Calculated properties

BGe2Nb5 (No. 140) by r2SCAN → rigidity modulus 107 GPa, modulus of elasticity 272 GPa
Ti2O3F2 (Cmmm) by r2SCAN+rVV10 → bulk modulus 180 GPa
Li4HgCd3S6 (lithium mercury cadmium sulfide) (No. 101) by HSE06 → theoretical Eg (direct) 2.43 eV, bandgap calculated with spin–orbit coupling (SOC) 2.42 eV
Hf4AsN4Te (P-1) by HSEsol → average volume per atom 17.6 Å³ per atom
intermetallic Tm2CuAl (No. 123) by r2SCAN (remark: 4f moments left out) → total magnetic moment per atom 0.00 μB per atom
CaEu2Ag2 (R-3) by r2SCAN → maximum atomic magnetic moment μ_max 6.96 μ_B, μ_0M_s 1.15 T, abs((N_↑ − N_↓)/(N_↑ + N_↓)) at EF 43 %, energy of the lowest non-ferromagnetic order relative to the ferromagnetic state 4 meV per magnetic atom
MnAu3Sn4 (P63mc) by r2SCAN (remark: the magnetic order is undecided) → maximum atomic magnetic moment μ_max 4.31 μ_B, μ_0M_s 0.00 T, abs((N_↑ − N_↓)/(N_↑ + N_↓)) at EF 0.00 %, energy of the lowest non-ferromagnetic order relative to the ferromagnetic state -2 meV per magnetic atom
ScGa3O6 (scandium gallium oxide) (No. 146) by r2SCAN → hydrogenic donor binding energy 23.19 meV, hydrogenic donor radius 19.6 Å, static dielectric constant for point-charge screening 15.8
MgHf7C4N4 (R3m), (01-12) surface by r2SCAN (remark: on the MgHf3C2N2 side of (01−12), nearest to C and Hf) → DFT-r2SCAN energy of side-by-side CH4 dissociation products 0.10 eV
PdRuSbTe3 (Pm) by r2SCAN+rVV10 → bulk modulus 102 GPa
TiNi14Si (titanium nickel silicide) (No. 123), (101)-oriented surface by r2SCAN (remark: on the TiNi7 side of (101), N next to Ti, H to Ni) → DFT-r2SCAN energy of side-by-side NH3 dissociation products -1.51 eV
LuAgS2 (R-3m) by HSE06 → formation energy with respect to competing phases 10 meV per atom
CoTeSe (P21/c) by r2SCAN → total magnetic moment per atom 0.33 μB per atom
NdCu4P2 (R-3m), (10-17) surface by RPBE → RPBE adsorption energy of H -0.40 eV, DFT-RPBE CH3 adsorption energy 0.70 eV, DFT-RPBE adsorption energy of atomic hydrogen minus that of CH3 -1.10 eV
Pb15NiS32 (lead nickel sulfide) (No. 79) by HSEsol → mass density 6.34 g/cm^3, formation energy with respect to competing phases 55 meV per atom
MgMoB4 (magnesium molybdenum boride) (No. 63) by r2SCAN → mass density 5.13 g/cm^3, formation energy with respect to competing phases -36 meV per atom, atomization energy per atom 5.74 eV/atom, total DOS at the Fermi energy 0.04 per eV per atom
AlBaFO4Sr2 (No. 140) by PBEsol ΔSCF, scaled to measurement → estimated E_abs (Ce³⁺, lowest 4f→5d) 3.38 eV
ZnIn2Ge3O10 (Amm2) by r2SCAN → total magnetic moment per atom 0.00 μB per atom
Ba2S4Si (No. 11) by HSE06 → theoretical bandgap energy 4.13 eV
O5SiZn2 (No. 44), (110)-oriented surface by r2SCAN → specific surface energy 1.06 J m-2
Cs7Pd12S16 (Pmm2) by r2SCAN → average volume per atom 27.7 Å³ per atom
SeTe3W2 (No. 187) by r2SCAN+rVV10 → mass density 9.44 g/cm^3, formation energy with respect to competing phases 49 meV per atom, atomization energy per atom 4.69 eV/atom
ScTiSi (scandium titanium silicide) (No. 189) by r2SCAN → average volume per atom 18.0 Å³ per atom
intermetallic Y2Pd (No. 140), (332)-oriented surface by r2SCAN → WF 3.25 eV